DFT results

At the DFT (r2SCAN) level, Ba₃Lu₄O₉ (space group R3, No. 146) shows a bulk modulus B0 of 120 GPa.
According to DFT (LDA), alpha-tantalum hemicarbide has a cell volume per atom of 13.4 Å³ per atom. When Ta2C (P-3m1) is measured, the volume is 13.77 Å³/atom (293 K, diffraction).
According to DFT (r2SCAN), SrNi₃ (space group P6₃/mmc, No. 194) has a density of 6.05 g/cm3, an energy relative to competing phases of 25 meV/atom, a cohesive energy of 3.93 eV/atom and a DOS(EF) of 0.93 per eV per atom.
According to DFT (r2SCAN), Zr₂PTe (space group R3m, No. 160) has a net magnetic moment μ of 0.00 Bohr magnetons per atom.
According to derived from a search for surface states (r²SCAN), Ga3AlN4 (space group Pm) (remark: may differ on a face or cut of like energy) has a semilocal Eg(surface)/Eg(bulk) of 83 %.
According to RPA, on RPBE's structures, the (101̄0) Zr₅BSb₃ surface (space group P6₃/mcm, No. 193) has an E_ads^RPA(CO) of -1.60 eV.
According to DFT (r2SCAN), ReAl (space group P4/nmm, No. 129) has a net magnetic moment μ of 0.00 Bohr magnetons per atom.
At the DFT (r2SCAN) level, the (001) ScNi₁₂Sn₃ surface (space group P4/mmm, No. 123) shows a surface formation energy of 1.93 J/m2.
According to the study of a defect in HSE06 (with r²SCAN+rVV10's lattice and size correction), technetium substituting for arsenic (TcAs) in cubic tetraarsenic hexoxide has a donor ionisation energy EC − ED calculated with HSE06 of 3.08 eV, an acceptor transition level of the defect above the valence band maximum (HSE06) of 4.67 eV and a HSE06 energy separation between the deepest defect level and the nearest band edge of 2.34 eV.
At the BEEF-vdW, on RPBE's structures level, the (001) Sr₂GaSi surface (space group Amm2, No. 38) shows a ΔE_CO* (BEEF-vdW) of -0.67 eV.
According to r²SCAN+U, ordered Ba₀.₁₂₅Sr₀.₈₇₅CuF₄ (space group I422, No. 97) has a G-modulus of 26 GPa and a modulus of elasticity of 69 GPa.
According to hybrid DFT (HSE06), Ca₄SnN₄ (space group P1̄, No. 2) has a computed band-gap energy of 2.19 eV.
At the a fit to the RPA's screening (on r²SCAN's bands) level, SiTeS (space group C2/m, No. 12) shows a screening wave vector of 1.12 Å⁻¹.
At the r²SCAN+rVV10 level, Cs₂HgNiCl₆ (space group I4/mmm, No. 139) shows an enthalpy of formation of -1.56 eV/atom.
According to RPBE, Ti₄ZnGa₃ (space group Fmmm, No. 69) (remark: −0.80 eV and −0.85 eV on other faces) has a DFT-RPBE adsorption energy E_ads of H of -0.36 eV.
At the DFT (r2SCAN) level, PrCuGa₂ (space group Cmcm, No. 63) shows a density of 7.26 g/cm3, an energy relative to competing phases of 9 meV/atom and a DOS(EF) of 0.51 per eV per atom.
At the DFT (r2SCAN) level, the (100) Hf₂Ni₆Pt surface (space group C2/m, No. 12) (spin polarisation off) shows a surface formation energy of 2.25 J/m2.
At the r²SCAN+rVV10 level, Bi₂OF₄ (space group C2/c, No. 15) shows an enthalpy of formation of -2.41 eV/atom.
According to r²SCAN+rVV10, Cd₃₂Te₃₂Cl (space group P4̄3m, No. 215) (spin polarisation off) has a density of 5.74 g/cm3, a cohesive energy of 2.41 eV/atom and a DOS(EF) of 0.204 per eV per atom.
At the DFT (r2SCAN) level, thallium bismuth selenide (TlBiSe₂) (space group I4₁/amd, No. 141) (spin polarisation off) shows a computed band-gap energy of 0.00 eV.
At the DFT (r2SCAN) level, mullite-type YMn₂O₅ shows an enthalpy of formation of -2.73 eV/atom.
At the DFT (r2SCAN) level, CuAsSe (space group Pnma, No. 62) shows an enthalpy of formation of -0.17 eV/atom.
At the r²SCANh level, Ga16Mo7O42(SO6) (space group Fmmm) shows an enthalpy of formation of -1.92 eV/atom.
According to DFT (r2SCAN), the (0001) hexagonal tungsten disilicide surface (space group P6₂22, No. 180) has a surface formation energy of 2.03 J/m2.